Computed values

| Crystal | Symmetry | Case | Theory | Remark | Total magnetic moment per atom [μB/atom] | observed |
|---|---|---|---|---|---|---|
| VAsF | Cmmm | - | LDA+U | not the ground state | 0.76 | - |
| L12 Pd3Fe | - | - | PBEsol | - | 1.08 | saturation moment per atom 1.1 μB (Cu3Au type, atomically ordered, low temperature) |
| Heusler Ni2MnIn | - | - | optB86b-vdW | - | 1.05 | saturation moment per atom 1.085 μB (low-temperature magnetization) |
| Co2FeSi | Fm-3m | - | WC | - | 1.31 | saturation moment per atom 1.477 μB (L2_1, 10.2 K) |
| CoNiCuSn | P2_1/m | +1.5% uniaxial strain parallel to [001] | LDA | - | 0.27 | - |
| TiMoCo4 | F-43m | - | SCAN | - | 1.10 | - |
| LiFeSiO4 | Pnma | - | r2SCAN | - | 0.00 | - |
| CaRuO3 | I4/mcm | lattice parameters set to SrRuO3 values | WC | - | 0.32 | - |
| KMgNiO6I | P312 | +3.6% equibiaxial strain in (0001), other strain components zero | PBEsol | - | 0.20 | - |
| CoPb3Bi | P4_2/mnm | - | PBE | - | 0.18 | - |
| FeYAsS | P4/nmm | lattice parameters set to FeBiAsS values | PBE | - | 0.50 | - |
| GdGa3O6 | Cm | under biaxial strain of +1.2% in the (001) plane | PBE | - | 0.70 | - |